First-principles data

According to HSE06+D3(BJ), GaAlSe3 (space group Cmc21) (+2.4% biaxial strain in the (010) plane, other dimensions held) has a computed band gap of 2.4 eV. At the GGA-PBEsol level, stannite Cu2MnSnS4 (space group I-42m) (+1% uniaxial strain along [001]) shows a computed band gap of 0.0 eV. As measured, unstrained Cu2MnSnS4 (stannite, I-42m) has a band gap of 1.59 eV (direct). According to r²SCAN, monoclinic iron digermanide (space group C2/m) has a computed band gap of 0.0 eV. When FeGe2 (I4/mcm) is measured, the band gap is 0 eV (metallic, no gap). According to TM, cubic Li-Ti-Pt-Ga compound LiTiPtGa (space group P-43m) has a computed band gap of 0.0 eV. According to M06-2X, tetragonal copper zinc gallium telluride CuZn₂GaTe₄ (space group I-42m) has a computed band gap of 4.3 eV. According to r²SCAN, Pb2BiI (space group R-3m) has a computed band gap of 0.0 eV. According to HISS+SOC, monoclinic mercury tin sulfide HgSnS (space group P2₁/m) has a computed band gap of 0.0 eV. At the HSE level, hexagonal Ti-Al compound Ti₅Al₄ (space group P6₃/mcm) shows a computed band gap of 0.0 eV. At the HSE06+D3(BJ) level, cubic palladium diselenide (space group Fd-3m) shows a computed band gap of 0.3 eV. Experiment gives PdSe2 (Pbca) a band gap of 0.4 eV (powder, resistivity). According to HSE12s, monoclinic cesium telluride Cs₂Te₅ (space group C2/m) (using the Rb₂Te₅ cell parameters) has a computed band gap of 1.0 eV. According to GW (G0W0 from r2SCAN), monoclinic Ge3 Pb1 Te4 (space group Pm) (remark: doubtful: the cells may differ in a second way, such as a distortion that only some of them made, so their differences needn't come from the stated change) has a computed band gap of 0.7 eV. According to HSE, monoclinic cobalt platinum bromide CoPtBr₆ (space group C2/m) (↑↓↑↓ spin stacking of (010) planes) has a computed band gap of 2.3 eV. According to HSE06+D3(BJ), trigonal ordered Ti₀.₈Zr₀.₂S₂ (space group P-3m1) (using the Ti₄ZrSe₁₀ cell parameters) has a computed band gap of 1.2 eV. According to PBEsol+D3(BJ), BaBi2Al2O7 (space group R32) (-3% uniaxial strain along [0001], other dimensions held) has a computed band gap of 3.3 eV. At the r²SCAN level, orthorhombic nitrogen (space group Immm) (under 3 GPa pressure) shows a computed band gap of 7.2 eV. Measurements on N2 (Pa-3) find an optical gap of 8.5 eV (film, 6 K, VUV absorption). According to N12-SX, monoclinic Ca2 O8 Se1 W1 (space group P2/c) has a computed band gap of 6.0 eV.